Crystal	Space group	Case	Theory	Remark	Result	measured
Co$_{3}$SiAl$_{2}$	P4/mmm	-	PBEsol	-	enthalpy of formation -0.6 eV/atom	-
SiTe$_{2}$	Ibam	pressurized to 6 GPa	rVV10	-	density of states within about 0.2 eV of the Fermi energy 0.241 states/eV per atom	-
Sc$_{4}$SnC$_{2}$Sb	P$\bar{6}$m2	-	LDA	-	V/N 17 Å³ per atom	-
K4Na2AsP	P-6m2	-	PBEsol	-	conduction-band effective mass 0.11 m₀	-
Hf$_{2}$MoCu	Fm$\bar{3}$m	-	PBEsol	without LO-TO splitting	ω$_{max}$(Γ) 187 1/cm	-
WMo2AlN4	P3m1	-	r²SCAN	-	V/N 11 Å³ per atom	-
TaNbCS$_{2}$	C2/m	-	BEEF-vdW	-	V/N 17 Å³ per atom	-
LiAsN$_{2}$	I$\bar{4}$2d	-	PBEsol	-	elastic constant C$_{13}$ 96.15 GPa; elastic constant C$_{33}$ 143.6 GPa; elastic constant C$_{44}$ 111.9 GPa; Poisson's ratio (Voigt–Reuss–Hill average) 0.248; polycrystalline P-wave velocity 6.794 km s⁻¹; shear sound speed (polycrystalline) 3.933 km s⁻¹	-
HfPt$_{4}$	I4/m	in the VPt$_{4}$ lattice	SevenNet-l3i5 (machine-learned potential)	-	softest optical mode frequency at q = 0 (negative if unstable) 112.2 1/cm	-
CdGeP$_{2}$ chalcopyrite	-	-	SOGGA	-	calculated VBM–CBM gap 0.9 eV	band gap = 1.7 eV (single crystal, absorption edge and electroreflectance)
L12 TiPd$_{3}$	Pm$\bar{3}$m	+1.5% (111) biaxial strain, out-of-plane dimension fixed	OFR2	-	average v$_{F}$ 2.129 10⁵ m/s; strain energy 9.188 meV atom⁻¹; average in-plane normal stress (+ tensile, − compressive) 6.726 GPa	-
CaMg2P2	P-3m1	-3.6% uniaxial strain along [0001], other dimensions held	r²SCAN	-	strain energy 9.880 meV atom⁻¹; uniaxial normal stress (compression negative) -4.109 GPa	-
LaY$_{4}$Ta$_{2}$O$_{12}$	Cm	-	r²SCAN	-	maximum phonon frequency at Γ (simulation cell) 761.7 1/cm; ΔH$_{mix}$ relative to La$_{5}$Ta$_{2}$O$_{12}$ (C2/m) and Y$_{5}$Ta$_{2}$O$_{12}$ (C2/m) 16.37 meV atom⁻¹	-
K$_{2}$CaHfS$_{4}$	P2/m	-	PBEsol	-	shear sound speed (polycrystalline) 2.845 km s⁻¹; θ$_{D}$ from the mean sound velocity 326.1 K	-
Fe$_{3}$Mo$_{3}$Pt$_{2}$	R32	-	PBEsol	-	softest optical mode frequency at q = 0 (negative if unstable) 69.70 1/cm	-
orthorhombic Ba$_{2}$In$_{2}$O$_{5}$	-	ε_[100] = +2.4%, uniaxial	PET-MAD-S 1.6 (machine-learned potential)	-	V/N 17 Å³ per atom	unstrained Ba2In2O5 (Ima2): volume = 16.97 Å³/atom (diffraction)
BeZn$_{4}$Se$_{3}$Te$_{2}$	Imm2	ε_[010] = -0.5%, uniaxial	PBEsol	without LO-TO splitting	ω$_{max}$(Γ) 484 1/cm	-
La$_{2}$RuLi$_{3}$	R$\bar{3}$m	in the La$_{2}$RuZn$_{3}$ lattice	r²SCAN	-	density of states within about 0.2 eV of the Fermi energy 0.712 states/eV per atom; unscreened plasma energy averaged over polarisation directions 3.415 eV; in-plane Drude plasma frequency 3.544 eV; unscreened plasma frequency along c 3.141 eV; direction-averaged ρλ 14.67 10⁻¹⁶ Ω m²; product of resistivity and electron mean free path in the ab plane 13.09 10⁻¹⁶ Ω m²	-
La$_{2}$ZnO$_{4}$	I4/mmm	-	PBEsol	-	softest optical mode frequency at q = 0 (negative if unstable) 115.7 1/cm	-
Ti$_{2}$Pt$_{2}$PbSi	R3m	-	r²SCAN	-	density 10.60 g/cm^3; mean nearest-neighbour distance 2.539 Å; cell parameter a 4.266 Å; unit-cell edge length c 21.50 Å; average nearest-neighbor distance at the 4-coordinate Pb site 2.738 Å	-
LaScAuSi$_{2}$	I$\bar{4}$m2	-	r²SCAN	-	density 7.015 g/cm^3; mean nearest-neighbour distance 2.686 Å; cell parameter a 4.321 Å; unit-cell edge length c 11.08 Å; average nearest-neighbor distance at the 4-coordinate Au site 2.670 Å	-
BaZn$_{4}$Si$_{3}$	P4/mmm	-	PBEsol	-	enthalpy of formation -0.2 eV/atom	-
Ru7Ir	Cmm2	-	PBEsol	-	density of states within about 0.2 eV of the Fermi energy 0.762 states/eV per atom; Hill-averaged shear modulus G$_{H}$ 217.1 GPa; E$_{VRH}$ 540.9 GPa; Poisson's ratio (Voigt–Reuss–Hill average) 0.246; polycrystalline P-wave velocity 6.799 km s⁻¹; shear sound speed (polycrystalline) 3.947 km s⁻¹	-
Hf$_{2}$TiS$_{3}$	P$\bar{6}$2c	-	PBEsol	-	bulk modulus B$_{0}$ 160 GPa	-
Ir$_{2}$CuZn	P4mm	-	PBEsol	-	V/N 13 Å³ per atom	-
CaZnAl	C2/m	-	GAM	-	enthalpy of formation 0.1 eV/atom	-
TiRu$_{5}$	Cmmm	-	r²SCAN	-	cell parameter a 3.785 Å; b 11.77 Å; unit-cell edge length c 3.768 Å; density 10.95 g/cm^3; mean nearest-neighbour distance 2.613 Å	-
Ti$_{3}$SiC	Pm$\bar{3}$m	in the Ti$_{3}$GaC lattice	SG4	-	density of states within about 0.2 eV of the Fermi energy 0.994 states/eV per atom	-
NaLiSrSiO$_{4}$	I$\bar{4}$	-	LDA	-	V/N 11 Å³ per atom	-
ordered Al$_{0.5}$Ga$_{0.5}$N	R3m	-1.6% (0001) biaxial strain	LDA	-	V/N 10 Å³ per atom	-
ScAl5N6	P3m1	-	r2SCANh	-	calculated minimum direct band gap 4.156 eV	-
Ti$_{2}$VC$_{2}$	R$\bar{3}$m	-	MS1	-	density of states within about 0.2 eV of the Fermi energy 0.753 states/eV per atom	-